formula	space group	system	functional	remark	result	experimental value
RuNi11P4	No. 1	no spin	r²SCAN	-	volume 10.9 Å³/atom	-
Hf3GeN2	No. 194	-	r²SCAN+rVV10	-	energy of formation -1.48 eV/atom	-
Ir3Ni	No. 139	-	r²SCAN	-	net moment 0.32 μB/atom	-
Mn2Cr2SiB4	No. 71	-	r²SCAN	-	bulk modulus 262 GPa	-
K3WAsSe3	Pnma	-	HSE	-	calculated band gap 1.93 eV	-
CaLi2K4SiAs4	No. 121	-	r²SCAN	-	volume 26.3 Å³/atom	-
LaThB4C2	Pbam	(122) surface	r²SCAN	-	surface energy 1.40 J/m2	-
ThSr2O4	No. 55	-	r²SCAN	-	calculated band gap 3.94 eV	-
(10-11) GaNi3Mg2 surface	No. 166	no spin	r²SCAN	-	surface energy 1.70 J/m2	-
Pb2Ta2Sc3B8	No. 47	-	r²SCAN	-	density 8.50 g/cm³; energy above competing phases 74 meV/atom; cohesive energy 6.30 eV/atom; states at Fermi level 0.18 per eV per atom	-
Cr8Sr5RbP8	No. 38	-	r²SCAN+rVV10	-	energy of formation -0.75 eV/atom	-
CsBa2LaPt2Zn2C12	P-3m1	-	r²SCAN	-	volume 16.2 Å³/atom	-
VTa2Ba3O9	No. 164	-	HSE	-	calculated least direct gap 2.03 eV; calculated band gap with spin-orbit coupling 1.77 eV	-
(001) Re4Cr4Mo4Si23 surface	No. 5	no spin	r²SCAN	may be polar	surface energy 2.07 J/m2	-
Pr3AsO6	No. 36	-	r²SCAN	4f levels left out	calculated band gap 3.36 eV	-
FeReW2B3	No. 63	-	r²SCAN	-	energy of formation -0.31 eV/atom	-
(10-11) BeLiSb surface	No. 186	-	r²SCAN+rVV10	-	surface energy 0.85 J/m2	-
AgBa2Br3	No. 11	neutral Br vacancy	r²SCAN+rVV10	-	change of the net moment by a vacancy 1 μB	-
Ba3ZrIr2O9	P63/mmc	-	r²SCAN	-	density 8.19 g/cm³; cohesive energy 5.89 eV/atom; states at Fermi level 0.053 per eV per atom	-
Ca4TeS3	C2/m	-	r²SCAN+rVV10	-	shear modulus 38 GPa; Young's modulus 93 GPa	-
(110) SnO2 surface	No. 60	-	r²SCAN	-	surface energy 1.42 J/m2	-
PbSnNb2S4	P-3m1	-	r²SCAN+rVV10	-	energy of formation -1.04 eV/atom	-
PtBe11Se12	No. 43	-	r²SCAN	-	net moment 0.00 μB/atom	-
Ta15VW16O87Se	R3m	-	r²SCAN+rVV10	-	density 6.44 g/cm³; cohesive energy 6.85 eV/atom	-
(100) TaAcO4 surface	No. 14	-	r²SCAN	-	ionization energy 6.85 eV	-
Bi3NbO7	C2221	-	HSE	-	calculated band gap 3.09 eV	-
IrZr3	No. 223	-	r²SCAN	-	volume 19.7 Å³/atom	IrZr3 (I-42m): volume = 20.59 Å³/atom (diffraction)
(01-15) Mo2WC2O2 surface	No. 166	-	r²SCAN	-	surface energy 3.04 J/m2	-
Sn5Pd6	No. 15	-	r²SCAN	-	net moment 0.00 μB/atom	-
ordered Ge0.1Si0.9	No. 82	-	r²SCAN	-	volume 20.4 Å³/atom	-
ReGe2	No. 12	-	LDA	-	net moment 0.00 μB/atom	-
AlBe2AgO4	No. 166	-	a calculation of effective masses (r²SCAN on HSE06's structure, without spin-orbit coupling)	-	mean hole mass 1.21 mₑ; hole mass in the lightest direction 0.95 mₑ; hole mass in the heaviest direction 2.66 mₑ; density-of-states mass of the holes 5.55 mₑ; holes' distance to the next band at their edge 2.01 eV; holes' least distance to the next band, among the states near their edge 1.78 eV	-